Simulation summary

Within DFT-PBEsol, YZr3 [P-6m2, #187] is found to have a volume of 24.1 Å³ per atom. Within DFT (LDA), ordered GeS1.5Se0.5 [Pm, #6] (biaxially strained by +2% in the (100) plane) is found to have a volume of 19.7 Å³ per atom. Within OFR2, Ba4Hf3O10 [I4/mmm, #139] (at 2 GPa) is found to have a volume of 14.9 Å³ per atom. TaPd3 [P63/mmc, #194] was studied in DFT-r2SCAN, where its volume equals 15.2 Å³ per atom. Experimentally, TaPd3 (I4/mmm) has a volume of 15.01 Å³/atom (diffraction). LaPdZnGe2 [I-4m2, #119] was studied in optB88-vdW, where its volume equals 20.2 Å³ per atom. CdZnSeTe [Pmm2, #25] (biaxially strained by +2% in the (001) plane) was studied in DFT-PBEsol, where its volume equals 28.4 Å³ per atom. Within r²SCAN+D4, Ra2SrCaBr8 [C2/m, #12] is found to have a volume of 36.1 Å³ per atom. SrCaLa4In2N2 [I4/mmm, #139] was studied in PET-MAD-S 1.6 (machine-learned potential), where its volume equals 26.5 Å³ per atom.